Calculated properties

Measurements on LaScO3 (Pnma) find a = 5.791, b = 8.095, c = 5.68 Å (diffraction, on the paper's own axes). orthorhombic LaScO3 was studied in DFT (PBEsol), where its cell length a equals 5.763 angstrom and its unit cell dimension c equals 5.638 angstrom.
Measurements on PdIn (Pm-3m) find a = 3.243 Å. CsCl-type PdIn was studied in RPBE, where its cell length a equals 3.340 angstrom.
Experiment gives BiSCl (Pnma) a = 7.75, b = 3.994, c = 9.976 Å (powder X-ray diffraction, on the paper's own axes). Within B3LYP, demicheleite-(Cl) (BiSCl) (Pnma) (remark: it relaxed far from the starting structure) is found to have a cell length a of 7.905 angstrom, a b of 4.063 angstrom and a unit cell dimension c of 12.760 angstrom.
Experimentally, Bi2MnTe4 (R-3m) has a = 4.314, c = 40.741 Å. rhombohedral bismuth manganese telluride (Bi2MnTe4) (R-3m) was studied in DFT (PBEsol), where its cell length a equals 4.272 angstrom and its unit cell dimension c equals 40.385 angstrom.
Within BLYP, tetragonal lanthanum palladium arsenide (LaPd2As2) (I4/mmm) is found to have a cell length a of 4.467 angstrom and a unit cell dimension c of 10.686 angstrom.
Within LAK, K2CuIn3Se6 (C2/c) is found to have a cell length a of 11.727 angstrom, a b of 11.741 angstrom, a unit cell dimension c of 21.415 angstrom and a β of 97.98 °.
In experiments on Cu12Sb4S13 (I-43m), a = 10.34 Å (tetrahedrite). Cu12Sb4S13 tetrahedrite was studied in DFT (PBEsol), where its cell length a equals 10.178 angstrom.
When CsSnI3 (Pnma) is measured, a = 10.35, b = 4.763, c = 17.684 Å (300 K, diffraction, on the paper's own axes). orthorhombic cesium tin iodide (CsSnI3) (Pnma) was studied in HSEsol (remark: it relaxed far from the starting structure), where its cell length a equals 8.764 angstrom, its b equals 12.236 angstrom and its unit cell dimension c equals 8.427 angstrom.
As measured, FeTe2 (Pnnm) has a = 5.26 Å (ε, oP6, on the paper's own axes). orthorhombic FeTe2 was studied in LAK, where its cell length a equals 5.721 angstrom, its b equals 6.845 angstrom and its unit cell dimension c equals 4.257 angstrom.
Experiment gives CsF (Fm-3m) a = 6 Å (rock-salt). rock-salt CsF (Fm-3m) was studied in B3LYP, where its cell length a equals 6.142 angstrom.
orthorhombic Ag2VI3O11 (Pbca) was studied in DFT (PBEsol), where its cell length a equals 7.009 angstrom, its b equals 34.271 angstrom and its unit cell dimension c equals 7.813 angstrom.
Experiment gives K2Ca(CO3)2 (R-3m) a = 5.382, c = 18.156 Å (diffraction). bütschliite K2Ca(CO3)2 was studied in vdW-DF3-opt2, where its cell length a equals 5.385 angstrom and its unit cell dimension c equals 17.773 angstrom.
monoclinic Na6Si3OS8 (P2_1/c) was studied in vdW-DF-cx, where its cell length a equals 6.802 angstrom, its b equals 14.392 angstrom, its unit cell dimension c equals 17.459 angstrom and its β equals 112.76 °.
Measurements on TiSi (Pnma) find a = 6.55, b = 3.64, c = 4.99 Å (published cell of synthetic TiSi, on the paper's own axes). FeB-type TiSi was studied in PBE0, where its cell length a equals 6.458 angstrom, its b equals 3.620 angstrom and its unit cell dimension c equals 4.963 angstrom.
When LuB2 (P6/mmm) is measured, a = 3.246, c = 3.704 Å (hexagonal). Within PBE0, AlB2-type LuB2 (P6/mmm) is found to have a cell length a of 3.237 angstrom and a unit cell dimension c of 3.701 angstrom.
Measurements on Bi2S3 (Pnma) find a = 11.316, b = 3.971, c = 11.178 Å (diffraction, on the paper's own axes). Within hybrid DFT (HSE06), bismuthinite (Bi2S3) (Pnma) is found to have a cell length a of 11.835 angstrom, a b of 3.983 angstrom and a unit cell dimension c of 11.168 angstrom.